Simulation summary

Crystal, Symmetry, Case, Functional, Remark, Result, measured
W₂MoN₃, "P-6m2, hexagonal", "neutral vacant N site (Va_{N}) (next to 3 Mo and 3 W), 24-site supercell", PBE, -, density of states within about 0.4 eV of the Fermi level 0.462 states/eV per atom, -
CaMn₂Te₃, "P-3m1, trigonal", "neutral vacant Te site (Va_{Te}) (next to 3 Ca and 3 Mn), 24-site supercell", PBE, not the ground state, density of states within about 0.4 eV of the Fermi level 0.301 states/eV per atom; spin polarisation near the Fermi level -49.03 %; net spin moment of the cell 37.96 μB; largest spin moment on one atom 4.734 μB, -
WZrMo2Se8, Pmm2, -, PET-OMAD-S (machine-learned potential), doubtful: it includes the strain energy of another functional's geometry, energy of mixing from WMo3Se8 and WZr3Se8 in the Pmm2 structure 35.48 meV/atom, -
hafnium trisulfide, "P2₁/m, monoclinic", "isolated sheet, 1L nanosheet", r²SCAN, doubtful: it includes the strain energy of another functional's geometry, formation energy -1.4 eV per atom, -
A-type yttria, -, "(0001) surface plane, film thickness 17.7 Å", PBE, -, surface energy 0.7 J/m², "Y2O3 (cubic, Ia-3): mean surface energy = 1.66 J/m² (surface enthalpy)"
Mo₂SSe₃, "P3m1, trigonal", "neutral interstitial Li (Liᵢ), 24 atoms per supercell, pure elements as reference", LDA, doubtful: it includes the strain energy of another functional's geometry, formation energy -0.7 eV, -
Au₅CuSn₆, "P-3m1, trigonal", -, PBE, -, lowest optical phonon at the zone centre (negative if imaginary) 27.71 cm⁻¹, -
Ba4ICl7, Pm, "neutral H interstitial, 24-atom cell", PBEsol+D3(BJ), -, theoretical widest gap near the Fermi level 1.615 eV; theoretical gap between filled and empty levels 1.437 eV, -
Be2Zn3SeSTe3, Pm, -, HSEsol, -, theoretical band gap 1.5 eV, -
VNb2TaO8, Cmm2, "neutral O vacancy (site 2 of 4), 24-atom cell, from the pure elements", PBEsol, -, formation energy 6.0 eV, -
RuCoNi₂Si₈, "P4/mmm, tetragonal", "substitutional Au on the Ni site (Au_{Ni}), substitution level 1/4", PBE, -, density of states within about 0.4 eV of the Fermi level 0.265 states/eV per atom, -
germanium monotelluride, "Cm, monoclinic", "neutral vacant Te site (Va_{Te}), -1.6% biaxial (10-10) strain, 32-atom supercell, Ge-rich conditions", SCAN, doubtful: it includes the strain energy of another functional's geometry, formation energy 2.0 eV, -
titanium mononitride, -, "(110)-oriented film, around 9 Å in thickness", revPBE, -, density of states within about 0.2 eV of the Fermi level 0.404 states/eV per atom, -
anatase hafnia, -, "(100) surface plane, film thickness 8.0 Å", PBEsol, -, ionization potential 6.7 eV, -
Sc₃Al₂N₅, "C2/m, monoclinic", "(100) surface plane, film thickness 8.8 Å", r²SCAN, -, electron affinity 2.9 eV, -
Al5P3As2, R3m, "(11-20) surface, 5.9 Å film", PBE, -, electron affinity 5.1 eV, -
Y₄In₄AlGaN₁₀, "P2/m, monoclinic", -, SevenNet-0+D3(BJ) (machine-learned potential), -, transverse speed of sound in a polycrystal 3.005 km/s; elastic Debye temperature 431.2 K, -
TaNbAl6, Cmmm, "Hf substituting for Nb, under -0.75% of biaxial strain in the (010) plane ({001} on the underlying tetragonal axes), 1 in 4", PBEsol, -, substitution energy 0.2 eV, -
CsRbH2, R-3m, "(11-20) surface, 4.3 Å film", PBEsol, -, electron affinity 0.8 eV, -
Ag₂ClBr, "R-3m, rhombohedral", "(11-20) surface plane, film thickness 7.9 Å", PBE, doubtful: it includes the strain energy of another functional's geometry, surface energy 0.2 J/m², -
HfNbO₄, "Pmmn, orthorhombic", -, MACE-MPA-0 (machine-learned potential), -, volume 11 Å³ per atom, -
weberite Na₂NiGaF₇, -, -, optB88-vdW, not the ground state, largest spin moment on one atom 1.687 μB, -
Li₂Al₂SeS₃, "Pm, monoclinic", -, PBE, -, mean electron effective mass 0.26 electron masses, -
Ti2Mo2C3Si, P63/mmc, -, PBE, -, density of states within about 0.4 eV of the Fermi level 0.454 states/eV per atom, -
PbHfS3, Pnma, "(010) surface, 5.7 Å film", HSE06, -, ionization potential 6.4 eV, -
Ta₂NbN₅, "Cmc2₁, orthorhombic", -, PBEsol, -, mean electron effective mass 0.38 electron masses, -
briartite (Cu₂FeGeS₄), -, -, r²SCAN, not the ground state, density of states within about 0.4 eV of the Fermi level 0.111 states/eV per atom; spin polarisation near the Fermi level -45.36 %; largest spin moment on one atom 3.208 μB, "ordered moment = 3.5 μB (for Fe, 4.2 K, powder neutron diffraction)"
Zr₃WRu₂Si₃, "Amm2, orthorhombic", -, PBE, -, lattice constant a 3.537 Å; lattice constant b 11.89 Å; lattice constant c 6.970 Å; density 8.431 g/cm³; mean distance to the nearest neighbour 2.590 Å; shortest distance between two atoms 2.443 Å, -
CSi₅, "P-6m2, hexagonal", "neutral vacant Si site (Va_{Si}) (site 4 of 5), 36-site supercell", PBEsol, -, density of states within about 0.4 eV of the Fermi level 0.192 states/eV per atom, -
WC-type NbN, P-6m2, -, PBEsol, -, formation energy -1.4 eV per atom, NbN (hexagonal): formation enthalpy = -56.8 kcal/mol
cadmium metavanadate, "C2/m, monoclinic", -, r²SCAN, -, theoretical band gap 2.9 eV, -
ZrTi₂N₃, "P-3m1, trigonal", "(10-10) surface plane, film thickness 8.0 Å", PBE, -, density of states within about 0.2 eV of the Fermi level 0.547 states/eV per atom, -